Computed values

formula; space group; system; functional; result; experimental value
Be35ReO36; Cm; -; DFT (r2SCAN); V/N 7.0 Å3/atom; -
FeCo4Ni4; I4/mmm; -; DFT (r2SCAN); magnetization M 1.46 μB/atom; -
Sr3Ga2O6; R-3c; -; DFT (r2SCAN); bulk modulus 98 GPa; -
Y3Rh; Pnma; -; DFT (r2SCAN); V/N 27.3 Å3/atom; -
Hf2Ta3Ge4; P21/c; (100) surface; the study of adsorption in BEEF-vdW (on RPBE's structures); σ_BEEF-vdW(ΔE_ads(H)) 0.13 eV; -
GaCl2; Pnna; no spin; r2SCAN+rVV10; V/N 26.3 Å3/atom; GaCl2 (Pnna): volume 27.92 Å³/atom (diffraction)
Cu16Zn8Sn7GeS32; Cm; -; r2SCANh; magnetization M 0.00 μB/atom; -
TiV15O24; P1; (01-1) surface, on: anion; r2SCAN+U; anion-site hydrogen adsorption energy ΔE_ads -0.41 eV; -